DFT results

Ga2N5Sc3 in I4/mmm
functional: DFT-PBEsol
theoretical E_g: 0.3 eV

O4PbSr2 in I4/mmm, on the lattice of Sr2SnO4
functional: DFT-r2SCAN
theoretical E_g: 1.9 eV
observed: O4PbSr2 (Pbam): optical gap 1.75 eV (roughly, at room temperature, by diffuse reflectance, on a powder)

Ga2La in P6/mmm, -2% uniaxial strain along [1-100]
functional: DFT-HSE06
theoretical E_g: 0.0 eV
observed: unstrained Ga2La (P6/mmm): band gap 0 eV (a metal, no gap)

FeIrTiZn in F-43m, spins parallel
functional: DFT-HSE06
theoretical E_g: 0.0 eV

V3Te2Se4 in Cm
functional: r²SCAN+D3(BJ)
theoretical E_g: 0.0 eV

La2Pd2Ag in Cmmm, -3% biaxial strain in the (001) plane
functional: DFT (LDA)
theoretical E_g: 0.0 eV

CoO4PtZn in Imma
functional: BEEF-vdW
theoretical E_g: 0.0 eV

SSe2Zn3 in P3m1
functional: evGW0@r²SCAN
theoretical E_g: 2.8 eV

Hf3Pt2NiAl3 in P-62m, +2.4% uniaxial strain along [0001], other dimensions held
functional: DFT (LDA)
theoretical E_g: 0.0 eV

AsFe in I41md
functional: PBEsol+DMFT
theoretical E_g: 0.0 eV
observed: AsFe (Pnma): band gap 0 eV (metallic, no gap)

CaPPt in Pmc21
functional: DFT (LDA)
theoretical E_g: 0.0 eV

Co3Pd in P-6m2, spins ferromagnetic
functional: HSEsol
theoretical E_g: 0.0 eV

CaI6KNaSr in R3, +1% uniaxial strain along [11-20]
functional: DFT-PBEsol
theoretical E_g: 3.9 eV

BaGa2Ir in P63/mmc
functional: DFT-r2SCAN
theoretical E_g: 0.0 eV

CrI6Mn2 in C2/m
functional: DFT-HSE06
theoretical E_g: 2.0 eV

Mg3RuPd2InGa2 in Amm2
functional: BEEF-vdW
theoretical E_g: 0.0 eV

CdCoOS in P4/nmm
functional: DFT-PBEsol
theoretical E_g: 0.0 eV

Pb2S4SnZn in Pmm2
functional: revPBE0
remark: doubtful
theoretical E_g: 0.9 eV

InSiTe3, 2D form, +3% biaxial strain in its plane
functional: evGW0@r²SCAN
theoretical E_g: 2.1 eV

Ba3Fe2NbS9 in P-3m1, at 1 GPa
functional: DFT-HSE06
theoretical E_g: 0.0 eV

Co3MnSc2 in Cmmm, on the lattice of Sc2MnRh3
functional: PBEsol+DMFT
theoretical E_g: 0.0 eV

As3BIn4Sb2 in R3m
functional: DFT-HSE06
theoretical E_g: 0.0 eV

Mo8Ti in I4/mmm
functional: DFT-r2SCAN
theoretical E_g: 0.0 eV

Fe5Ge2 in Ibam, +2% biaxial strain in the (001) plane
functional: DFT-PBEsol
theoretical E_g: 0.0 eV

Hf3Ge3S2Se10 in Cm
functional: r²SCAN+D3(BJ)
theoretical E_g: 0.0 eV

As2Cd2CsK in P3m1, on the lattice of CsKPb2As2
functional: DFT-PBEsol
theoretical E_g: 0.0 eV

AgGdMg2 in I4/mmm, at 3 GPa
functional: DFT-HSE06
theoretical E_g: 0.0 eV

BrFO2 in Cc, at 2 GPa
functional: rev-vdW-DF2
theoretical E_g: 2.3 eV

AuCa2O6Ru in R3
functional: DFT-r2SCAN
theoretical E_g: 0.4 eV

YSnGe in P63/mmc
functional: OFR2
theoretical E_g: 0.0 eV

Ag2CaLa2SrTe6 in Pm
functional: r²SCAN0
theoretical E_g: 2.3 eV

Mo5N3W in P3m1
functional: HSE12s
theoretical E_g: 0.0 eV